crystal; symmetry; case; experimental value; functional; remark; result
SrCa3S4; Cmmm; -; -; PET-OMat-S (machine-learned potential); -; softest optical mode frequency at q = 0 (negative if unstable) 105.5 cm-1
CoV4; Fmmm; at 12 GPa; -; DFT-PBEsol; -; Debye temperature from elastic constants 392.4 K
Nb2RhIrBa2F2; P-4m2; -; -; PBEsol+DMFT; -; "largest lasting magnetic moment of any d shell in the paramagnetic regime 0.552 μ_B; maximum instantaneous local moment of a d shell 1.815 μ_B; quasiparticle mass renormalization 1.478"
YGe3; Cmcm; -; -; vdW-DF-cx; -; average DOS within approximately ±0.2 eV of the Fermi level 0.315 states/eV per atom
C6H11NO5; P1; +1.5% uniaxial strain along [010]; unstrained C6H11NO5 (P1): volume = 8.15 Å³/atom (150 K, diffraction); PET-OMAD-S+D3(BJ) (machine-learned potential); -; average volume per atom 7.9 Å³ per atom
Sn3VS3Se5; Pm; -; -; rev-vdW-DF2; -; net magnetic moment μ 0.05 μB per atom
Bi2O2Se; I4/mmm; +1.5% uniaxial strain along [100], other dimensions held; -; PET-MAD-S 1.6 (machine-learned potential); -; "E(ε) − E(0) 2.116 meV atom⁻¹; uniaxial stress σ (positive in tension) 2.376 GPa"
Cd2MgCl6; C2/m; on the lattice of MgZn2Cl6; -; DFT-HSE06; -; computed band gap 5.35 eV
RuIr3O8; Immm; -; -; DFT-r2SCAN; -; average DOS within approximately ±0.4 eV of the Fermi level 0.457 states/eV per atom
SnZrHfS3Se3; Cm; -; -; HSE06+D3(BJ); doubtful; extinction coefficient k at 589 nm 0.450
C2H6Zn; P21/c; -; -; PET-OMat-S+D3(BJ) (machine-learned potential); without LO-TO splitting; highest-frequency Γ mode without LO–TO splitting 3060 cm-1
Zn2Si2P3Bi; C2; -; -; DFT-PBEsol; -; computed band gap 0.56 eV
Ca2LaScCu2Se6; Pm; -; -; SCAN; -; computed lowest direct band-gap energy E_dir 0.768 eV
NbTaHf; P3m1; -; -; MACE-MPA-0 (machine-learned potential); -; formation energy 0.06 eV atom⁻¹
Cu3Pd4Pt; Pmmm; -; -; PET-OMAD-S (machine-learned potential); -; softest optical mode frequency at q = 0 (negative if unstable) 85.20 cm-1
Hf2Zr3Se4Te6; Cm; -3% uniaxial strain along [100]; -; r²SCAN+D3(BJ); -; "maximum distance from Hf to its first-shell neighbors 2.907 Å; strain averaged over the two transverse directions 0.820 %"
InBiSe2; P4/mmm; -; -; PET-OMat-S (machine-learned potential); -; average volume per atom 28.1 Å³ per atom
Pt4LaSi; Cmmm; -; -; MACE-MPA-0 (machine-learned potential); without LO-TO splitting; highest-frequency Γ mode without LO–TO splitting 261 cm-1
SnNb2; P63/mmc; -; -; MACE-MPA-0 (machine-learned potential); -; formation energy -0.05 eV atom⁻¹
Ag3Pt; Pm-3m; -; -; vdW-DF-cx; -; average volume per atom 16.4 Å³ per atom
MgTe; F-43m; -4.5% uniaxial strain along [111]; unstrained MgTe (F-43m): band gap = 3.5 eV (quoted in the Experimental column of Table 1); revPBE0; -; "computed lowest direct band-gap energy E_dir 3.835 eV; optical transition energy (median) 6.554 eV"
NiCo3Ta2Si4; C222; -; -; DFT-r2SCAN; -; "average DOS within approximately ±0.2 eV of the Fermi level 0.447 states/eV per atom; DOS spin polarization near E_F 8.27 %; Voigt–Reuss–Hill shear modulus 111.0 GPa; Young's modulus E in the Hill approximation 286.3 GPa; maximum local spin moment 0.333 μ_B; Poisson's ratio from the Hill-averaged bulk and shear moduli 0.290"
LiZrNiIn; P4/nmm; -; -; PBEsol+DMFT; -; "largest lasting magnetic moment of any d shell in the paramagnetic regime 0.057 μ_B; maximum instantaneous local moment of a d shell 1.055 μ_B; quasiparticle mass renormalization 1.112"
ordered Cd0.8Zn0.2S; R3m; +2.4% biaxial strain in the (0001) plane, other dimensions held; -; DFT-PBEsol; -; computed band gap 1.01 eV
Cs2N2F; C2/m; -; -; r²SCAN+rVV10; -; average volume per atom 25.0 Å³ per atom
C6H4BBrO2; C2/c; -2.25% biaxial strain in the (001) plane; unstrained C6H4BBrO2 (C2/c): volume = 12.09 Å³/atom (120 K, diffraction); HSE06+D3; -; average volume per atom 11.8 Å³ per atom
ordered ZrIn0.5Al0.25Ga0.25; Cmmm; -; -; DFT-HSE06; -; average DOS within approximately ±0.4 eV of the Fermi level 0.505 states/eV per atom
AlPtNiTi; F-43m; -; -; DFT-r2SCAN; -; "crystal density 9.810 g cm⁻³; average nearest-neighbor distance ⟨d_NN⟩ 2.624 Å; a-axis lattice constant 6.060 Å; ⟨d_NN⟩ (Ni site, 12-fold coordination) 2.759 Å"
FePt2Ni; Pmmm; -; -; MS-B86bl; -; net magnetic moment μ 1.18 μB per atom
SiMnSe4; C2/m; +1% biaxial strain in the (100) plane; -; HSE12s; -; maximum local spin moment 4.037 μ_B
ordered Ta1.5Nb0.5O5; Cm; -; -; TM; -; computed band gap 1.99 eV
ZrSeS; P-4m2; -0.5% uniaxial strain along [100]; -; DFT-r2SCAN; -; "E(ε) − E(0) 0.167 meV atom⁻¹; uniaxial stress σ (positive in tension) -0.383 GPa"